Calculated properties

PBEsol predicts that Co substituting for Fe (site 1 of 3) in YFe3 (R-3m) (11.1% Co) has a lattice parameter a of 4.991 angstrom, a c-axis length of 23.88 angstrom, a mean distance between the dopant and its 7 nearest neighbours of 2.477 angstrom and a volumetric strain based on volume per atom of 0.351 %.
MACE-MPA-0 (machine-learned potential) gives a neutral Ni-on-Si antisite (site 1 of 5) in Co4NiSi10 (C2/m) (45-atom cell, from the pure elements) a formation enthalpy of 0.71 eV.
HSE06@PBE predicts that AlGa2N3 (Imm2, No. 44) has a theoretical Eg^dir of 3.795 eV. In the lab, AlGa2N3 (alloy, P63mc) shows a band gap of 4.09 eV (film, photoluminescence peak).
mBJ gives SnGeO4 (P-421m, No. 113) a theoretical largest spacing between adjacent energy levels near the Fermi level of 2.727 eV and a theoretical occupied-unoccupied gap of 2.727 eV.